Within r²SCAN, Ta substituting for Ti in TiMo7 (Cmmm) (1 in 4) is found to have a density of states N(E) averaged over approximately EF ± 0.4 eV of 0.503 states/eV per atom.

Within optB88-vdW, the (100) surface of WMoSi4 (C2/m) (11.7 Å film) is found to have a vacuum work function of 4.61 eV.

Within HSE06@PBE, a neutral missing oxygen atom (VO) (next to 2 Ge and 1 Si) in orthorhombic SiGeO4 (Cmmm, #65) (24-atom cell) is found to have a calculated widest gap in the density of states around EF of 3.013 eV and a calculated HOMO-LUMO energy gap ΔEHL of 3.013 eV.

Within LDA, zircon-type yttrium phosphate(110) (12.2 Å film) is found to have a calculated minimum direct band gap of 4.745 eV. In experiments on bulk YPO4 (I41/amd), the optical gap is 8.55 eV (powder, 7 K, exciton peak in VUV luminescence excitation spectrum).

Within r²SCAN, CsKPdBr4 (Pmmm) is found to have a formation energy per atom of -1.47 eV/atom.

Within MACE-MPA-0 (machine-learned potential), orthorhombic Mn2Fe3 (Fmmm, #69) is found to have a formation energy per atom of 0.06 eV/atom.

Within MACE-MPA-0 (machine-learned potential), monoclinic AlInSc2O6 (Cm, #8) is found to have a formation energy per atom of -2.95 eV/atom.

A neutral selenium-on-molybdenum antisite (SeMo) (site 2 of 2) in trigonal W2Mo2SSe7 (P3m1, #156) (36-atom cell, from the pure elements) was studied in PET-OMat-S+D3(BJ) (machine-learned potential), where its E_f equals 4.59 eV.

Within BLYP, a neutral missing bismuth atom (VBi) in beta-silver bismuth selenide (28-atom cell) is found to have a calculated widest gap in the density of states around EF of 0.668 eV and a calculated HOMO-LUMO energy gap ΔEHL of 0.000 eV. When undoped AgBiSe2 (P-3m1) is measured, the band gap is 0.6 eV (at an unstated temperature).

Al3B3N3Sb2P (P-62m) was studied in vdW-DF-cx (remark: doubtful: it includes the strain energy of another functional's geometry), where its formation energy per atom equals -0.02 eV/atom.

cubic LaAu(110) (Pm-3m, #221) (15.8 Å film) was studied in PBEsol, where its mean NN distance equals 3.078 Å, its height difference between the highest and lowest nuclei in the film equals 13.34 Å and its min. internuclear distance equals 3.037 Å.

Within PBEsol, orthorhombic InGaN2(010) (Pmc2_1, #26) (5.8 Å film) is found to have a mean NN distance of 1.952 Å, a height difference between the highest and lowest nuclei in the film of 3.764 Å and a min. internuclear distance of 1.914 Å.

In2AlGaO6 (R3) was studied in HSE06 (remark: doubtful: it includes the strain energy of another functional's geometry), where its energy relative to the composition-weighted average of InAlO3 and InGaO3 in their R3 forms equals 10.44 meV atom⁻¹.

hexagonal LiY3S3Se2 (P-62m, #189) was studied in PBEsol, where its cell volume per atom equals 33.7 Å³/atom.

Within r²SCAN, a neutral missing carbon atom (VC) (site 1 of 3) in orthorhombic LiB2C4 (Amm2, #38) (28-atom cell, from the pure elements) (remark: doubtful: it includes the strain energy of another functional's geometry) is found to have an E_f of 2.11 eV.

Within PBE, B2 PtAl(110) (Pm-3m, #221) (13.0 Å film) is found to have a density of states N(E) averaged over approximately EF ± 0.2 eV of 0.354 states/eV per atom.

A neutral S vacancy in a sheet of Ge2SSe (36-atom cell) was studied in LDA (remark: doubtful), where its ionization potential equals 4.58 eV.

trigonal B2NP(11-20) (P3m1, #156) (5.8 Å film) was studied in PBE, where its surface energy σ equals -0.52 J/m².

Within PBEsol, orthorhombic TaNbW2O8(010) (Cmm2, #35) (3.5 Å film) (remark: doubtful) is found to have a density of states N(E) averaged over approximately EF ± 0.2 eV of 0.212 states/eV per atom.

Within PBE, a neutral missing oxygen atom (VO) (site 1 of 4) in monoclinic hafnium titanate (C2/m, #12) (36-atom cell, from the pure elements) is found to have an E_f of 6.06 eV.

monoclinic Co2Al5 (C2/m, #12) was studied in PBE, where its a-axis length equals 8.469 Å, its b-axis lattice constant equals 3.627 Å, its length of lattice vector c equals 6.151 Å, its volumetric mass density equals 4.478 g/cm^3, its mean NN distance equals 2.560 Å and its β (conventional cell) equals 97.19 deg. When Co2Al5 (P63/mmc) is measured, the density is 4.329 g/cm³ (X-ray).

A two-dimensional crystal of Mo3WTe8 was studied in PBEsol, where its vacuum work function equals 4.49 eV.

β1-NiZn(110) (5.7 Å film) was studied in PBEsol, where its mean NN distance equals 2.436 Å, its height difference between the highest and lowest nuclei in the film equals 3.921 Å and its min. internuclear distance equals 2.384 Å.

alpha-Sr2VO4 (I4/mmm, #139) was studied in revPBE, where its cell volume per atom equals 13.7 Å³/atom. As measured, it has a volume of 13.22 Å³/atom (diffraction).

Within PBE, β-Si3N4 (P63/m) is found to have a calculated minimum direct band gap of 4.474 eV. Measurements on Si3N4 (γ, spinel, Fd-3m) find a band gap of 5.05 eV (direct).

Within r2SCAN+rVV10, fluorite-type cobalt disilicide(111) (Fm-3m, #225) (9.2 Å film) is found to have a vacuum work function of 5.37 eV. Measurements on CoSi2 (Fm-3m) find a work function of 4.4 eV.

A cobalt atom occupying an osmium lattice site (CoOs) in tetragonal ThOs2Si2 (I4/mmm, #139) (1 in 10) was studied in rVV10, where its density of states N(E) averaged over approximately EF ± 0.4 eV equals 0.474 states/eV per atom.

tetragonal Rb2CaH4(001) (I4/mmm, #139) (21.9 Å film) was studied in WC, where its calculated minimum direct band gap equals 3.026 eV.

Within PBEsol, rhombohedral InGa2Al2Sb5(11-20) (R3m, #160) (4.4 Å film) is found to have a calculated minimum direct band gap of 1.346 eV.

The (11-20) surface of TaAl (R-3m) (4.4 Å film) was studied in PBE, where its surface energy σ equals 1.84 J/m².

Within GFN1-xTB (tight binding), Cl substituting for Se (next to 2 Mo and 1 W) in NbW2MoSe8 (Pmm2) (1 in 16) (remark: doubtful: the average over energy may be far from the value at the Fermi level itself, and can even change the other way) is found to have a density of states N(E) averaged over approximately EF ± 0.4 eV of 0.334 states/eV per atom.

Within PBEsol+D3(BJ), the (11-20) surface of Ca2NF (R-3m) (7.1 Å film) is found to have an ionization potential of 2.92 eV.